formula & symmetry & case & experiment & theory & remark & result \\
\hline
CaMg11Al & C2/m & - & - & revTPSS & - & ρ 1.82 g/cm³; density of states at the Fermi level 0.42 per eV per atom \\
AgInSe$_{4}$Sn & #82 & - & AgInSe4Sn (tetragonal): band gap = 0.94 eV & HSE06 & - & computed smallest valence-to-conduction band separation at the same k-point 1.56 eV; computed E$_{g}$^SOC 1.44 eV \\
Be5Te3Se2 & C2 & (22-3) surface & - & r2SCAN+rVV10 & - & surface energy per unit area 0.61 J m-2 \\
CaSbS2Br & Pnma & - & - & r2SCAN+rVV10 & - & K$_{0}$ 34 GPa \\
BiCoO$_{3}$ (bismuth cobaltite) & #62 & - & - & r2SCAN+U & - & ρ 8.90 g/cm³; decomposition energy (negative if stable) 102 meV per atom \\
α-Si$_{4}$Zr$_{5}$ & - & (2 0 1) facet & - & r2SCAN & - & work function Φ 4.00 eV \\
Au$_{3}$Ca$_{2}$Pb$_{2}$ & #166 & - & - & r2SCAN+rVV10 & - & total magnetic moment per atom 0.00 μB/atom \\
Pb$_{4}$SnTe$_{5}$ & #166 & (10$\bar{1}$7) facet & - & r2SCAN+rVV10 & - & surface energy per unit area 0.38 J m-2 \\
AsS$_{3}$Sb & #62 & - & AsS3Sb (amorphous): optical gap = 1.93 eV (film, 298 K, indirect allowed Tauc fit, as-prepared, optical transmission) & QSGW & - & computed E$_{gap}$ 1.83 eV \\
Ba$_{2}$GaMg$_{16}$ & #160 & - & - & r2SCAN & - & mean E$_{vac}$ for a set of vacancies 1.05 eV \\
Tm2MgGe2 & P4/mbm & - & - & r2SCAN & - & E$_{form}$ -0.85 eV atom⁻¹ \\
ScGa7N8 & Cm, no. 8 & technetium on the gallium site & - & the study of a defect in HSE06 (with r2SCAN's lattice and size correction) & - & donor level below the CBM (HSE06) 0.82 eV; ionisation energy of the defect's deepest level with respect to the nearer band edge (HSE06) 1.59 eV \\
CaFe$_{3}$O$_{12}$Ti$_{4}$ & #204 & V$_{\mathrm{Ti}}^{×}$, Ti-rich conditions & - & r2SCAN+U & - & E$_{form}$ 7.74 eV \\
Bi$_{2}$MgSn & #122 & (1 0 1) facet & - & r2SCAN+rVV10 & - & surface energy per unit area 0.54 J m-2 \\
AsGaSZn & #31 & - & - & r2SCAN & - & atomic volume 21.2 Å³/atom \\
Ca$_{5}$Ge$_{3}$ & #140 & - & - & r2SCAN & - & total magnetic moment per atom 0.00 μB/atom \\
CaPbTe$_{2}$ & #166 & - & - & r2SCAN+rVV10 & - & shear modulus 25 GPa; modulus of elasticity 64 GPa \\
ordered Cu$_{2}$Mg$_{0.0625}$Hg$_{0.9375}$O$_{4}$ & #82 & - & - & PBEsol & - & ρ 8.28 g/cm³; decomposition energy (negative if stable) 6 meV per atom \\
Ba$_{2}$O$_{3}$Ru & #71 & - & - & HSE06 & - & computed E$_{gap}$ 1.64 eV \\
ordered In$_{1.5}$Ga$_{0.5}$O$_{3}$ & #148 & V$_{\mathrm{O}}^{×}$, O-rich conditions & - & r2SCAN & - & E$_{form}$ 4.38 eV \\
Ba8Pt8Te8SO47 & P1 & - & - & r2SCANh & - & computed E$_{g}$^SOC 3.31 eV; ρ 6.64 g/cm³; decomposition energy (negative if stable) 69 meV per atom \\
orthorhombic BaCu$_{2}$Se$_{2}$ & - & - & band gap = 1.8 eV (powder, 295 K, diffuse reflectance) & HSE06 & - & computed smallest valence-to-conduction band separation at the same k-point 1.69 eV \\
Ag$_{2}$Bi$_{2}$La & #63 & - & - & r2SCAN & with spin-orbit coupling & decomposition energy (negative if stable) 32 meV per atom \\
Ag$_{8}$Al$_{7}$O$_{16}$W & #164 & - & - & r2SCAN & - & E$_{form}$ -2.00 eV atom⁻¹ \\
Ir$_{3}$Si$_{5}$Zr$_{2}$ & #72 & - & - & r2SCAN & - & K$_{0}$ 200 GPa \\
SScSe$_{2}$ & #63 & - & - & r2SCAN+D4 & - & ρ 4.85 g/cm³; decomposition energy (negative if stable) 104 meV per atom; density of states at the Fermi level 0.14 per eV per atom \\
Fe$_{15}$O$_{16}$ & #1 & - & - & r2SCAN+U & - & shear modulus 54 GPa; modulus of elasticity 144 GPa \\
Ag2GeTeS2 & Cc & - & - & r2SCAN & - & shear modulus 15 GPa; modulus of elasticity 38 GPa \\
Ni$_{2}$Pu$_{2}$Sn & #127 & - & - & r2SCAN+rVV10 & - & total magnetic moment per atom 0.00 μB/atom \\
Mg$_{2}$Rh$_{3}$Si & #65 & (1 0 0) facet & - & r2SCAN & - & work function Φ 4.44 eV \\
HgZn2Se3 & Cc & N on Se's site & - & the study of a defect (r2SCAN+rVV10, against HSE06's band edges) & - & E$_{f}$(defect) at E$_{F}$ = (E$_{V}$ + E$_{C}$)/2 for the most favorable chemical potentials 3.14 eV; defect formation energy E$_{f}$ (most stable site, E$_{F}$ at mid-gap, growth conditions favoring the defect) 3.14 eV \\
Cu$_{7}$O$_{32}$RuV$_{8}$ & #1 & - & - & HSE06+D3 & - & computed E$_{gap}$ 1.70 eV \\